Computed values

HfV3P2 (I4mm) by HISS => mean atomic volume 13.7 Å3/atom
intermetallic Zr4InAl (P-6m2) by PBEsol => mean atomic volume 20.8 Å3/atom
GeSb2Se4 (R-3m), uniaxial strain ε = -2.25% along [0001] by r2SCAN+rVV10 => mean atomic volume 25.3 Å3/atom
Sn2SiGe2 (R3m), 2 GPa by r2SCAN => mean atomic volume 26.1 Å3/atom
RbO2Cl (Cmcm), +0.5% (001) biaxial strain by r2SCAN+D4 => mean atomic volume 19.8 Å3/atom
alpha-MgCl2 by r2SCAN+D3(BJ) => mean atomic volume 22.1 Å3/atom [experimental value: volume 21.88 Å³/atom (diffraction)]
hafnium germanide (Hf2Ge) (I4/mcm) by PBEsol => mean atomic volume 18.8 Å3/atom
cadmium zinc telluride (CdZnTe2) (R3m) by PBEsol => mean atomic volume 31.1 Å3/atom